| crystal | space group | theory | remark | highest optical phonon frequency at Γ [cm^-1] | experiment |
|---|---|---|---|---|---|
| La<sub>3</sub>YSc<sub>4</sub>O<sub>12</sub> | Pm | r²SCAN | without LO-TO splitting | 668 | - |
| Li<sub>8</sub>N<sub>2</sub>Se | I4<sub>1</sub>md | r²SCAN | without LO-TO splitting | 698 | - |
| Ac2(CN2)S2 | C2/m | r²SCAN | without LO-TO splitting | 2016 | - |
| barium yttrium oxide (BaY<sub>2</sub>O<sub>4</sub>) | Cmcm | r²SCAN | without LO-TO splitting | 583 | - |
| Ca3Sb2 | Pnma | r2SCAN+rVV10 | without LO-TO splitting | 227 | - |
| copper tungsten selenide (Cu<sub>2</sub>WSe<sub>4</sub>) | P-42m | r2SCAN+rVV10 | without LO-TO splitting | 306 | - |
| Lu(SeO<sub>3</sub>)F | P2<sub>1</sub>/c | r²SCAN | without LO-TO splitting | 839 | - |
| orthorhombic SiP2 | Pbam | r2SCAN+rVV10 | without LO-TO splitting | 540 | SiP2 (Pa-3): highest zone-centre phonon = 485 cm⁻¹ (Raman scattering) |
| CoCrO4 | Cmcm | r2SCAN+U | without LO-TO splitting | 983 | - |
| Ba2AlF7 | C2/c | r²SCAN | without LO-TO splitting | 715 | - |
| Ca<sub>2</sub>BiF | P2<sub>1</sub>/c | r2SCAN+rVV10 | without LO-TO splitting | 369 | - |
| Sr(BrO3)2·H2O | C2/c | r²SCAN | without LO-TO splitting | 3641 | - |